Calculated properties

Within r²SCAN, Ag3Al5 (P4/mmm) is found to have a cell parameter a of 4.048 Å, a lattice parameter c of 8.077 Å, a mass per unit volume of 5.752 g cm⁻³, a mean NN distance of 2.858 Å, a shortest center-to-vertex distance in the Al coordination polyhedron of 2.857 Å and a distance from aluminum to the furthest atom in its first coordination sphere of 2.862 Å.
TaNbC (P3m1) (-1.5% uniaxial strain along [0001]) was studied in PBE, where its cell parameter a equals 3.139 Å, its lattice parameter c equals 24.52 Å, its mass per unit volume equals 11.34 g cm⁻³, its mean NN distance equals 2.193 Å, its shortest center-to-vertex distance in the Ta coordination polyhedron equals 2.189 Å and its distance from tantalum to the furthest atom in its first coordination sphere equals 2.196 Å.
As measured, unstrained Li3Sb (β, BiF3 type, Fm-3m) has a density of 3.34 g/cm³ (X-ray density). As measured, unstrained Li3Sb (β, cF16, Fm-3m) has a = 6.57 Å. Li3Sb (Fm-3m) (-2.4% biaxial strain in the (111) plane) was studied in PBE, where its cell parameter a equals 6.448 Å, its mass per unit volume equals 3.534 g cm⁻³, its mean NN distance equals 2.776 Å, its shortest center-to-vertex distance in the Li coordination polyhedron equals 2.775 Å, its distance from lithium to the furthest atom in its first coordination sphere equals 2.841 Å and its lattice strain Δd/d0 of the (111) planes equals 0.072 %.
Na₂MnO₂ (C2/c) was studied in PBE+U, where its cell parameter a equals 12.64 Å, its length of lattice vector b equals 12.25 Å, its lattice parameter c equals 6.160 Å and its β (conventional cell) equals 117.7 deg.
TiGe₂O₆ (C2) ((010)-plane biaxial strain: -2%) was studied in PBE, where its cell parameter a equals 9.470 Å, its length of lattice vector b equals 5.150 Å, its lattice parameter c equals 5.758 Å, its mass per unit volume equals 3.421 g cm⁻³, its mean NN distance equals 1.766 Å and its shortest center-to-vertex distance in the Ge coordination polyhedron equals 1.752 Å.
MoReSe₃Te (P3m1) (P = 6 GPa) was studied in r²SCAN+D3(BJ), where its cell parameter a equals 3.330 Å, its lattice parameter c equals 12.36 Å, its mass per unit volume equals 9.050 g cm⁻³ and its mean NN distance equals 2.532 Å.
Within PBE, Sc₅InN₆ (P2/m) (+2% axial strain in the [010] direction) is found to have a cell parameter a of 5.549 Å, a length of lattice vector b of 3.287 Å, a lattice parameter c of 7.849 Å, a mass per unit volume of 4.913 g cm⁻³, a mean NN distance of 2.246 Å and a shortest center-to-vertex distance in the N coordination polyhedron of 2.208 Å.
Within PBE, LaYAlGaO₆ (R3) ((0001)-plane biaxial strain: +3%) is found to have a cell parameter a of 5.620 Å, a lattice parameter c of 13.01 Å, a mass per unit volume of 5.884 g cm⁻³, a mean NN distance of 2.046 Å, a shortest center-to-vertex distance in the La coordination polyhedron of 2.418 Å and a distance from lanthanum to the furthest atom in its first coordination sphere of 2.418 Å.
Measurements on ScAlO3 (perovskite, Pnma) at ambient pressure find a density of 4.28 g/cm³. ScAlO3 (I4/mcm) (at 8 GPa) was studied in PBEsol, where its cell parameter a equals 5.027 Å, its lattice parameter c equals 7.125 Å, its mass per unit volume equals 4.423 g cm⁻³, its mean NN distance equals 1.889 Å, its shortest center-to-vertex distance in the Al coordination polyhedron equals 1.781 Å and its distance from aluminum to the furthest atom in its first coordination sphere equals 1.859 Å.
Experiment gives unstrained NbN (δ (NbN II), hexagonal, P63/mmc) a = 2.968, c = 5.535 Å (X-ray powder diffraction). Experiment gives unstrained NbN (δ, cubic, B1 (rock-salt), Fm-3m) a density of 8.47 g/cm³ (calculated from X-ray lattice constants). Within PBEsol, δ′-niobium mononitride (+0.8% axial strain in the [0001] direction) is found to have a cell parameter a of 2.953 Å, a lattice parameter c of 5.548 Å, a mass per unit volume of 8.477 g cm⁻³, a mean NN distance of 2.198 Å, a shortest center-to-vertex distance in the N coordination polyhedron of 2.198 Å and a distance from nitrogen to the furthest atom in its first coordination sphere of 2.198 Å.
Ir2TlPb2 (P-3m1) (-1.2% uniaxial strain along [0001]) was studied in PBEsol, where its cell parameter a equals 4.726 Å, its lattice parameter c equals 5.518 Å, its mass per unit volume equals 15.61 g cm⁻³, its mean NN distance equals 2.778 Å, its shortest center-to-vertex distance in the Pb coordination polyhedron equals 2.757 Å and its distance from lead to the furthest atom in its first coordination sphere equals 3.322 Å.
Within PBEsol, VNbO₄ (Cmmm) is found to have a cell parameter a of 6.569 Å, a length of lattice vector b of 6.661 Å, a lattice parameter c of 2.954 Å, a mass per unit volume of 5.341 g cm⁻³, a mean NN distance of 1.971 Å and a shortest center-to-vertex distance in the Nb coordination polyhedron of 1.993 Å.
Experiment gives Ta3AlC2 (P63/mmc) a = 3.1, c = 19.2 Å (293 K, diffraction) and a density of 12.2 g/cm³ (theoretical density from lattice parameters). Ta₃AlC₂ MAX phase was studied in PBEsol, where its cell parameter a equals 3.076 Å, its lattice parameter c equals 19.14 Å, its mass per unit volume equals 12.58 g cm⁻³, its mean NN distance equals 2.292 Å, its shortest center-to-vertex distance in the Al coordination polyhedron equals 2.844 Å and its distance from aluminum to the furthest atom in its first coordination sphere equals 3.076 Å.
As measured, MoO3 (molybdite, Pnma) at ambient pressure has a density of 4.709 g/cm³ (X-ray density). molybdic oxide (MoO₃) (Cmcm) (P = 4 GPa) was studied in rev-vdW-DF2, where its cell parameter a equals 3.747 Å, its length of lattice vector b equals 13.35 Å, its lattice parameter c equals 3.744 Å, its mass per unit volume equals 5.105 g cm⁻³, its mean NN distance equals 1.799 Å and its shortest center-to-vertex distance in the O coordination polyhedron equals 1.679 Å.
PtNiCu₃ (R3m) ((0001)-plane biaxial strain: +1%) was studied in PBEsol, where its cell parameter a equals 2.635 Å, its lattice parameter c equals 30.62 Å, its mass per unit volume equals 12.02 g cm⁻³, its mean NN distance equals 2.507 Å, its shortest center-to-vertex distance in the Pt coordination polyhedron equals 2.620 Å and its distance from platinum to the furthest atom in its first coordination sphere equals 2.652 Å.
ordered Sn₀.₅Ge₀.₅Se₀.₂₅Te₀.₇₅ (Pm) ((001)-plane biaxial strain: +0.5%) was studied in r²SCAN+rVV10 (remark: doubtful: two programs disagree under rev-vdW-DF2), where its cell parameter a equals 4.711 Å.